Computed values

1. cubic perovskite SrTiO$_3$, uniaxial [110] strain of +1.6%: DFT-HSE06 calculated bandgap 3.2 eV [lab value: unstrained SrTiO3 (Pm-3m): band gap = 3.2 eV (bulk)]
2. graphane (CH) (#164), under +4.5% shear between [11$\bar{2}$0] and [1$\bar{1}$00]: PBE+D3(BJ) calculated bandgap 3.5 eV
3. PdSe (#194), uniaxial [0001] strain of -1%: DFT-r2SCAN calculated bandgap 0.0 eV [lab value: PdSe (B34, P42/m): band gap = 0.2 eV (polycrystal, thermal gap, n-type)]
4. tetragonal BaHf$_{2}$O$_{6}$Sr (#123): HSE06@PBE calculated bandgap 5.5 eV
5. tetragonal PbTiO$_3$ (#99), ε = +4.5% along [110], all other strain components zero: r2SCANh calculated bandgap 2.7 eV
6. Ge4SSeTe2 (Pm), at 3 GPa: SCAN calculated bandgap 0.0 eV
7. YLu$_3$Ni$_4$Sb$_4$ (#215), under 6 GPa: HSE03 calculated bandgap 0.3 eV
8. Te (Pmma): revTPSS (remark: doubtful: it relaxed to a cell whose proportions differ from the given one's by over 8%) calculated bandgap 0.0 eV [lab value: Te (hexagonal, P3121): band gap = 0.33 eV]
9. Sc$_2$GaN$_3$ (#139): WC calculated bandgap 0.4 eV
10. Ga$_5$AlAs$_6$ (#156), biaxially strained by +1.2% in the (0001) plane: HSE06@PBE calculated bandgap 1.1 eV
11. Li$_2$TaNbO$_6$ (#15): HSE06@PBE calculated bandgap 5.8 eV
12. PbSiSe$_3$ (#160), biaxially strained by -0.8% in the (0001) plane: rev-vdW-DF2 calculated bandgap 0.0 eV
13. Ti$_2$MoN$_3$ (#164): DFT-PBEsol calculated bandgap 0.0 eV
14. Ti$_2$Si$_3$C$_5$ (#160): DFT-r2SCAN calculated bandgap 0.0 eV
15. BaSr$_2$Sn$_3$O$_9$ (#123), biaxially strained by -1.5% in the (001) plane: DFT-PBEsol calculated bandgap 1.4 eV
16. SnBiGaSe$_4$, 2D slab: HSE03 calculated bandgap 0.6 eV
17. LiNbP3O10H (C2): DFT-r2SCAN calculated bandgap 0.0 eV
18. Sr$_2$Tl$_2$NP (#47): DFT-r2SCAN calculated bandgap 0.0 eV
19. CaMg$_2$Sb$_2$ (#164), uniaxial [1$\bar{1}$00] strain of +2.4%: DFT-PBEsol calculated bandgap 0.5 eV
20. RhRuZn$_2$ (#225): DFT-PBEsol calculated bandgap 0.0 eV
21. CuI, 2D slab, uniaxial strain of -3% in the sheet plane, transverse to the shortest primitive vector: GFN1-xTB (tight binding) calculated bandgap 5.2 eV
22. CsSbF$_6$ (#148): PBE0@PBE calculated bandgap 8.4 eV
23. MoSSe (#186), (0001)-plane biaxial strain: +2.25%, cell clamped out of plane: GFN1-xTB (tight binding) (remark: doubtful: it relaxed to a cell whose proportions differ from the given one's by over 8%) calculated bandgap 0.8 eV [lab value: MoSSe (P3m1): optical gap = 1.78 eV (film, 1 layer, 0 K, photoluminescence of the neutral exciton)]
24. Ni$_3$Ag$_3$GaBi (#25), under 5 GPa: DFT-PBEsol calculated bandgap 0.0 eV